Crystal, Space group, System, lab value, Theory, Result
rutile O₂Sn, P4₂/mnm, relaxed from the rutile structure, "shear modulus 101.8 GPa (cassiterite (rutile structure), 298 K, isotropic average), Young's modulus 233 GPa, C11 261.7 GPa (cassiterite (rutile structure), 298 K), C12 177.2 GPa (cassiterite (rutile structure), 298 K), C13 155.5 GPa (cassiterite (rutile structure), 298 K), C33 449.6 GPa (single crystal)", DFT-PBE, polycrystalline shear modulus in the Voigt-Reuss-Hill approximation 84.16 GPa; E_Hill 217.1 GPa; elastic constant C11 209.2 GPa; elastic constant C12 140.4 GPa; elastic constant C13 128.0 GPa; elastic constant C33 377.1 GPa
InS, Fm3̄m, -, -, PET-MAD-S 1.6 (machine-learned potential), polycrystalline shear modulus in the Voigt-Reuss-Hill approximation 24.60 GPa; E_Hill 64.00 GPa; elastic constant C11 96.98 GPa; elastic constant C12 31.81 GPa; elastic constant C44 20.36 GPa; Poisson's ratio ν_H in the Hill approximation 0.301
Al2NP, R3m, -, -, r2SCAN+D3(BJ)-ATM, polycrystalline shear modulus in the Voigt-Reuss-Hill approximation 67.30 GPa; E_Hill 171.1 GPa; elastic constant C11 217.8 GPa; elastic constant C12 69.12 GPa; elastic constant C13 62.96 GPa; elastic constant C33 305.3 GPa
Ge₆Ir₇Ti₄, Im3̄m, -, -, PET-OMat-S (machine-learned potential), polycrystalline shear modulus in the Voigt-Reuss-Hill approximation 85.55 GPa; E_Hill 223.9 GPa; elastic constant C11 325.1 GPa; elastic constant C12 130.3 GPa; elastic constant C44 78.47 GPa; Poisson's ratio ν_H in the Hill approximation 0.309
L10 CoPt, P4/mmm, -, "CoPt (phase not stated): Young's modulus 196.13 GPa (tempered after quenching, partly ordered)", SevenNet-0 (machine-learned potential), polycrystalline shear modulus in the Voigt-Reuss-Hill approximation 69.18 GPa; E_Hill 187.2 GPa; elastic constant C11 339.4 GPa; elastic constant C12 142.2 GPa; elastic constant C13 179.4 GPa; elastic constant C33 245.5 GPa
CoPd₂Si₆, I4/mmm, -, -, PET-OMat-S (machine-learned potential), polycrystalline shear modulus in the Voigt-Reuss-Hill approximation 29.93 GPa; E_Hill 83.32 GPa; elastic constant C11 187.8 GPa; elastic constant C12 78.91 GPa; elastic constant C13 115.1 GPa; elastic constant C33 166.2 GPa
V6PtSi, Pm-3, -, -, PET-OMat-S (machine-learned potential), polycrystalline shear modulus in the Voigt-Reuss-Hill approximation 90.78 GPa; E_Hill 235.6 GPa; elastic constant C11 371.9 GPa; elastic constant C12 105.2 GPa; elastic constant C44 69.85 GPa; Poisson's ratio ν_H in the Hill approximation 0.298
C₆Ta₅Zr, P2/m, -, -, PET-OMAD-S (machine-learned potential), polycrystalline shear modulus in the Voigt-Reuss-Hill approximation 157.8 GPa; E_Hill 401.1 GPa
rock-salt GaAs, Fm-3m, -, "GaAs (F-43m): shear modulus 46.6 GPa, Young's modulus 119 GPa (single crystal)", GFN1-xTB (tight binding), polycrystalline shear modulus in the Voigt-Reuss-Hill approximation 19.28 GPa; E_Hill 52.86 GPa; relative energy vs. the sphalerite-type polymorph 214.4 meV atom⁻¹
AlGaIn₂O₆, R3, -, -, SevenNet-l3i5 (machine-learned potential), polycrystalline shear modulus in the Voigt-Reuss-Hill approximation 77.21 GPa; E_Hill 202.7 GPa; elastic constant C11 311.7 GPa; elastic constant C12 144.1 GPa; elastic constant C13 109.5 GPa; elastic constant C33 280.5 GPa
BrCa₂Cl₅Rb₂, Cmmm, -, -, rev-vdW-DF2, polycrystalline shear modulus in the Voigt-Reuss-Hill approximation 14.01 GPa; E_Hill 35.59 GPa; Poisson's ratio ν_H in the Hill approximation 0.270; longitudinal sound velocity v_l (polycrystalline) 4.088 km/s; isotropic aggregate V_S 2.294 km/s
HfN₂W, P3̄m1, -, -, SevenNet-l3i5 (machine-learned potential), polycrystalline shear modulus in the Voigt-Reuss-Hill approximation 98.04 GPa; E_Hill 267.2 GPa; elastic constant C11 443.1 GPa; elastic constant C12 257.8 GPa; elastic constant C13 226.8 GPa; elastic constant C33 633.2 GPa
Cd₃HgS₃Se, P3m1, -, -, DFT-r2SCAN, polycrystalline shear modulus in the Voigt-Reuss-Hill approximation 15.66 GPa; E_Hill 43.09 GPa; elastic constant C11 80.10 GPa; elastic constant C12 49.88 GPa; elastic constant C13 42.52 GPa
hcp Co, P63/mmc, -, "shear modulus 76 GPa (ε, hexagonal), Young's modulus 210 GPa (α (hcp)), C11 307 GPa (hcp), C12 165 GPa (single crystal, 300 K), C13 102.7 GPa (single crystal, 300 K), C33 358.1 GPa (hcp, single crystal, 298 K)", DFT (LDA), polycrystalline shear modulus in the Voigt-Reuss-Hill approximation 131.8 GPa; E_Hill 340.6 GPa; elastic constant C11 459.4 GPa; elastic constant C12 210.1 GPa; elastic constant C13 152.5 GPa; elastic constant C33 507.3 GPa
Be₂GeLiSn, P4/nmm, -, -, PET-OMAD-S (machine-learned potential), polycrystalline shear modulus in the Voigt-Reuss-Hill approximation 21.88 GPa; E_Hill 58.89 GPa; elastic constant C11 85.94 GPa; elastic constant C12 58.70 GPa; elastic constant C13 33.15 GPa; elastic constant C33 157.5 GPa
Li₂O₅Sn₂, Ccc2, -, -, SevenNet-l3i5 (machine-learned potential), polycrystalline shear modulus in the Voigt-Reuss-Hill approximation 19.27 GPa; E_Hill 50.77 GPa; Poisson's ratio ν_H in the Hill approximation 0.318; longitudinal sound velocity v_l (polycrystalline) 4.314 km/s; isotropic aggregate V_S 2.230 km/s; Debye temperature from elastic constants 296.4 K